According to HISS, SrAgO2 [P4/mmm] (+0.8% uniaxial strain along [001]) (remark: without LO-TO splitting) has a maximum zone-center phonon frequency (no LO-TO splitting) of 577 cm^-1.
According to PBEsol, Nb4PdAg [Cmmm] (remark: without LO-TO splitting) has a maximum zone-center phonon frequency (no LO-TO splitting) of 249 cm^-1.
According to r²SCAN, Na2CdHfSe2Te2 [Fmm2] (remark: without LO-TO splitting) has a maximum zone-center phonon frequency (no LO-TO splitting) of 227 cm^-1.
According to rVV10, SnAs4Se7 [P-3m1] (in the unit cell of SnSb4Se7) (remark: without LO-TO splitting) has a maximum zone-center phonon frequency (no LO-TO splitting) of 190 cm^-1.
According to SevenNet-0 (machine-learned potential), Ti2RhAl8 [P4/mmm] (remark: without LO-TO splitting) has a maximum zone-center phonon frequency (no LO-TO splitting) of 299 cm^-1.
At the rigid-ion Morse (force field) level, ZnZrO3 [R-3] (remark: without LO-TO splitting) shows a maximum zone-center phonon frequency (no LO-TO splitting) of 787 cm^-1.
According to HSE06, Sr2ScRuO6 [Fm-3m] (in the unit cell of Ba2ScRuO6) (remark: without LO-TO splitting) has a maximum zone-center phonon frequency (no LO-TO splitting) of 785 cm^-1.
At the HISS level, CuZn5 [R32] (remark: without LO-TO splitting) shows a maximum zone-center phonon frequency (no LO-TO splitting) of 224 cm^-1.
According to PET-OMAD-S (machine-learned potential), Zn3AgCu2 [P4/mmm] (remark: without LO-TO splitting) has a maximum zone-center phonon frequency (no LO-TO splitting) of 205 cm^-1.
According to PBEsol, Mo2Si3C5 [R3m] (-1% biaxial strain parallel to (0001)) (remark: without LO-TO splitting) has a maximum zone-center phonon frequency (no LO-TO splitting) of 836 cm^-1.
According to PBEsol, V2Pd [P4/nmm] (at a pressure of 6 GPa) (remark: without LO-TO splitting) has a maximum zone-center phonon frequency (no LO-TO splitting) of 344 cm^-1.
At the r²SCAN level, B2Al4P5As [P3m1] (+0.75% biaxial strain parallel to (0001)) (remark: without LO-TO splitting) shows a maximum zone-center phonon frequency (no LO-TO splitting) of 712 cm^-1.
At the r²SCAN level, rubidium tellurate (Rb2TeO4) [I4/mmm] (remark: without LO-TO splitting) shows a maximum zone-center phonon frequency (no LO-TO splitting) of 728 cm^-1.
According to PBEsol, MoPd2Au2 [P-3m1] (remark: without LO-TO splitting) has a maximum zone-center phonon frequency (no LO-TO splitting) of 232 cm^-1.
At the PET-MAD-S 1.6 (machine-learned potential) level, Ti3Pd5 [P4/mmm] (+0.8% biaxial strain parallel to (110)) (remark: without LO-TO splitting) shows a maximum zone-center phonon frequency (no LO-TO splitting) of 231 cm^-1.
At the PET-OMAD-S (machine-learned potential) level, HfIrCu2 [P4/mmm] (remark: without LO-TO splitting) shows a maximum zone-center phonon frequency (no LO-TO splitting) of 216 cm^-1.
At the rVV10 level, 2H-WSe2 [P63/mmc] (+2.25% shear strain between [1-100] and [11-20]) (remark: without LO-TO splitting) shows a maximum zone-center phonon frequency (no LO-TO splitting) of 290 cm^-1. In the lab, unstrained WSe2 (P63/mmc) shows a highest zone-centre phonon of 310 cm⁻¹ (resonant Raman scattering).
According to PET-OMat-S (machine-learned potential), Ga7AlN4P4 [P3m1] (remark: without LO-TO splitting) has a maximum zone-center phonon frequency (no LO-TO splitting) of 614 cm^-1.
At the HSE06 level, Zn2LaAs2 [P-3m1] (remark: without LO-TO splitting) shows a maximum zone-center phonon frequency (no LO-TO splitting) of 198 cm^-1.
According to PBEsol+SOC, TiAgZn2 [Fm-3m] (remark: without LO-TO splitting) has a maximum zone-center phonon frequency (no LO-TO splitting) of 243 cm^-1.
According to EAM (force field), TiAu4 [I4/m] (remark: without LO-TO splitting) has a maximum zone-center phonon frequency (no LO-TO splitting) of 187 cm^-1.
At the MACE-MPA-0 (machine-learned potential) level, PtAl6 [C2/m] (remark: without LO-TO splitting) shows a maximum zone-center phonon frequency (no LO-TO splitting) of 316 cm^-1.
At the HSE12 level, MnMoAl [P4/nmm] (remark: without LO-TO splitting) shows a maximum zone-center phonon frequency (no LO-TO splitting) of 370 cm^-1.
At the PET-OMat-S (machine-learned potential) level, YRuCu [Imma] (-2% biaxial strain in the (001) plane) (remark: without LO-TO splitting) shows a maximum zone-center phonon frequency (no LO-TO splitting) of 258 cm^-1.
According to GFN1-xTB (tight binding), platinous sulfide (PtS) [P42/m] (remark: without LO-TO splitting) has a maximum zone-center phonon frequency (no LO-TO splitting) of 371 cm^-1.
According to r²SCAN, Sc4As3S [Cmmm] (+2% biaxial strain in the (001) plane) (remark: without LO-TO splitting) has a maximum zone-center phonon frequency (no LO-TO splitting) of 278 cm^-1.
According to PBEsol, HfCoNiSi3 [R3m] (+1% biaxial strain in the (0001) plane, other dimensions held) (remark: without LO-TO splitting) has a maximum zone-center phonon frequency (no LO-TO splitting) of 335 cm^-1.
At the PET-OMat-S (machine-learned potential) level, NaLi3B2F10 [C2/m] (+0.5% biaxial strain parallel to (001)) (remark: without LO-TO splitting) shows a maximum zone-center phonon frequency (no LO-TO splitting) of 1048 cm^-1.
According to r²SCAN, MgCu2SiTe3Se [Cm] (remark: without LO-TO splitting) has a maximum zone-center phonon frequency (no LO-TO splitting) of 368 cm^-1.
According to SevenNet-l3i5 (machine-learned potential), Mg3Sc4Rh [P4/mmm] (remark: without LO-TO splitting) has a maximum zone-center phonon frequency (no LO-TO splitting) of 228 cm^-1.
At the SevenNet-0 (machine-learned potential) level, Ba3CoN2O [P4/mmm] (remark: without LO-TO splitting) shows a maximum zone-center phonon frequency (no LO-TO splitting) of 793 cm^-1.
According to r²SCAN, CrCuTe4 [P2/m] (remark: without LO-TO splitting) has a maximum zone-center phonon frequency (no LO-TO splitting) of 238 cm^-1.